Calculated properties

Formula, Space group, Theory, Result, experiment
K2SnTe5, "I4/mcm, tetragonal", HSE06, "calculated smallest direct band-gap energy Eg,dir 1.14 eV", -
LiCuSe, "F-43m, cubic", HSE06, "calculated smallest direct band-gap energy Eg,dir 1.77 eV", -
boehmite (AlO(OH)), "Cmc21, orthorhombic", HSE06, "calculated smallest direct band-gap energy Eg,dir 7.34 eV", -
CoMnS2, "Pmc21, orthorhombic", HSE06, "calculated smallest direct band-gap energy Eg,dir 2.58 eV", -
Cu3BeI5, "C222, orthorhombic", HSE06, "calculated smallest direct band-gap energy Eg,dir 3.43 eV", -
PbLuAgF6, "Imm2, orthorhombic", HSE06, "calculated smallest direct band-gap energy Eg,dir 5.15 eV; theoretical density 7.28 g/cc; signed distance to the hull of all other phases (positive above) 19 meV atom⁻¹", -
Cs2Al2O(PO4)2, "P-1, triclinic", HSE06, "calculated smallest direct band-gap energy Eg,dir 6.93 eV", -
SrTiN2, P21/c, HSE06, "calculated smallest direct band-gap energy Eg,dir 2.83 eV", "SrTiN2 (P4/nmm): band gap = 1.63 eV (polycrystal, optical absorption edge)"
BaB2O2F4, "C2, monoclinic", HSE06, "calculated smallest direct band-gap energy Eg,dir 8.39 eV; theoretical density 3.76 g/cc", -
Li11Sb2N7, P1, HSE06, "calculated smallest direct band-gap energy Eg,dir 2.99 eV", -
Lu2Ti2O5Se2, I4/mmm, HSE06, "calculated smallest direct band-gap energy Eg,dir 1.25 eV", -
MgAlAsSe, "P3m1, trigonal", HSE06, "calculated smallest direct band-gap energy Eg,dir 2.71 eV; theoretical density 3.83 g/cc; signed distance to the hull of all other phases (positive above) 120 meV atom⁻¹", -
TlBOF2, Pnma, r2SCAN, "calculated smallest direct band-gap energy Eg,dir 4.51 eV", -
SiAsH, "R-3, rhombohedral", HSE06, "calculated smallest direct band-gap energy Eg,dir 3.09 eV", -
TlCuTe, "Pnma, orthorhombic", HSE06, "calculated smallest direct band-gap energy Eg,dir 1.34 eV", -
K2ZnSiTe4, I-42m, HSE06, "calculated smallest direct band-gap energy Eg,dir 1.85 eV", -